With BEEF-vdW, we obtain for a neutral H interstitial in Ba3Cu3Si2 (R-3m) (32-atom cell, from the pure elements) (remark: doubtful: it includes the strain energy of another functional's geometry) a defect formation energy of 0.36 eV. With LDA, we obtain for the (110) surface plane of tetragonal HfS (I4_1md) (11.9 Å thick film) (remark: doubtful: it includes the strain energy of another functional's geometry) a surface energy of 2.00 J/m². With r2SCAN, we obtain for the (001) surface plane of orthorhombic Pt3La3P2 (Cmcm) (7.7 Å thick film) a density of states within about 0.2 eV of the Fermi level of 0.603 states/eV per atom. With HSE06, we obtain for a neutral Ru-on-La antisite in La2Ru3Co (R-3m) (24-atom cell) a net spin moment of the cell of 7.913 μB and a largest spin moment on one atom of 2.021 μB. With r²SCAN+rVV10, we obtain for a two-dimensional crystal of trigonal CrSeBr (P3m1) (3 monolayers) a theoretical band gap of 0.62 eV. Calculations on Mn on the Mo site (Mn_Mo) in tetragonal PdMoTi2 (P4/mmm) (substitution level 1/8) with r2SCAN yield a lattice constant a of 3.152 Å, a lattice constant c of 6.222 Å, a mean distance from the doped site to its 8 nearest neighbours of 2.634 Å and a change in volume per atom of -1.099 %. Calculations on orthorhombic BiSc5 (Cmmm) with MGGAC yield a theoretical band gap of 0.00 eV. Experimentally, In2NiY (Cmcm) has a volume of 20.52 Å³/atom (diffraction). Calculations on orthorhombic In2NiY (Cmcm) with PET-OMat-S (machine-learned potential) yield a volume of 21.0 Å³ per atom. With r2SCAN, we obtain for the (11-20) surface plane of rhombohedral Al3Cu (R-3m) (5.6 Å thick film) a surface energy of 1.09 J/m². Calculations on the (101) surface plane of tetragonal Cs2PoCl2Br4 (I4/mmm) (18.8 Å thick film) with r2SCAN yield an electron affinity of 3.52 eV. Calculations on the (11-20) surface plane of trigonal Bi2Hg (P-3m1) (9.0 Å thick film) with PBEsol (remark: doubtful) yield a work function of 3.99 eV. With r²SCAN+SOC, we obtain for trigonal GaAgSc (P31m) a density of states within about 0.4 eV of the Fermi level of 0.438 states/eV per atom. With WC, we obtain for Br substituting for B (site 2 of 3) in YB4 (P4/mbm) (3.12% Br) a density of states within about 0.4 eV of the Fermi level of 0.165 states/eV per atom. Calculations on the (11-20) surface plane of rhombohedral Cu2Ni2Ru (R-3m) (8.9 Å thick film) with optB86b-vdW (remark: doubtful: it includes the strain energy of another functional's geometry) yield a surface energy of 2.47 J/m². With HSE06, we obtain for tetragonal Al3AgY4 (P4/mmm) a theoretical band gap of 0.00 eV. With HSE06, we obtain for the (110) surface plane of tetragonal NiPd5 (P4/mmm) (5.8 Å thick film) a density of states within about 0.2 eV of the Fermi level of 0.296 states/eV per atom, a spin polarisation near the Fermi level of -33.20 % and a largest spin moment on one atom of 1.513 μB. With r2SCAN, we obtain for a neutral In vacancy in FeNi2InC (P4/mmm) (30-atom cell) (remark: not the ground state) a mean outward shift of the defect site's first shell of neighbours of 0.007 Å and a largest shift of a host atom of 0.034 Å. With rMS-RPBEl, we obtain for the (100) surface of LaCu2GaSn (P4/nmm) (10.9 Å film) a density of states within about 0.2 eV of the Fermi level of 0.608 states/eV per atom. With LDA, we obtain for Ir substituting for Ru in W2RuNi (P4/mmm) (1 in 8) a density of states within about 0.4 eV of the Fermi level of 0.613 states/eV per atom. Calculations on orthorhombic Ga2PdPtZr2 (Amm2) with r²SCAN+SOC yield a density of states within about 0.4 eV of the Fermi level of 0.564 states/eV per atom. With r²SCAN0, we obtain for O on the F site (O_F) in monoclinic RbCl2F (Cm) (substitution level 1/9) (remark: doubtful) a theoretical widest gap near the Fermi level of 3.121 eV. With r2SCAN, we obtain for a two-dimensional crystal of PdCr2Te6 (remark: doubtful: the moment doesn't fit the electron count, so bands are partly filled on this k-mesh) a largest spin moment on one atom of 3.082 μB. Calculations on orthorhombic Ga2PdY (Cmcm) with r²SCAN+D3(BJ) yield a volume of 18.0 Å³ per atom. Calculations on Cd substituting for Ga (site 1 of 3) in Au4Ga3Sn3 (P3m1) (8.33% Cd) with r2SCAN yield a lattice constant a of 4.371 Å, a lattice constant c of 13.05 Å, a mean distance from the doped site to its 4 nearest neighbours of 2.776 Å and a change in volume per atom of 0.497 %. Calculations on orthorhombic SnAu2SrS4 (I222) with r2SCAN yield a volume of 25.8 Å³ per atom. Calculations on the (110) surface plane of orthorhombic Cd2BeO3 (Cmc2_1) (5.0 Å thick film) with r²SCAN+D3(BJ)-ATM yield a surface energy of 1.47 J/m². With PBEsol, we obtain for the (11-20) surface plane of hexagonal AuScSi (P-6m2) (8.4 Å thick film) a surface energy of 1.71 J/m². With TM, we obtain for Au on the Ge site (Au_Ge) in alpha-PbO2-type GeO2 (substitution level 1/16) a net spin moment of the cell of 1 μB and a largest spin moment on one atom of 0.402 μB. Calculations on Ga substituting for Pt (site 2 of 2) in Pt3Ni5 (C2/m) (1 in 9) with HSE03 (remark: doubtful: the cells may be in different spin or electronic states, so their differences needn't come from the stated change) yield a density of states within about 0.4 eV of the Fermi level of 0.339 states/eV per atom, a spin polarisation near the Fermi level of -22.29 %, a net spin moment of the cell of 15.47 μB and a largest spin moment on one atom of 1.160 μB. Calculations on Ti substituting for Ga (site 3 of 6) in Ga6AlP3As4 (Cm) (1 in 18) with PBEsol yield a net spin moment of the cell of 1 μB and a largest spin moment on one atom of 0.698 μB. With DD-r²SCANH, we obtain for Cd on the Si site (Cd_Si) (site 2 of 2) in 4H-SiC (substitution level 1/16) (remark: doubtful) a net spin moment of the cell of 0.500 μB and a largest spin moment on one atom of 0.093 μB. Calculations on the (100) surface plane of tetragonal SnNi6TeSe (I4mm) (3.7 Å thick film) with HSEsol (remark: doubtful: it includes the strain energy of another functional's geometry) yield a surface energy of 1.44 J/m².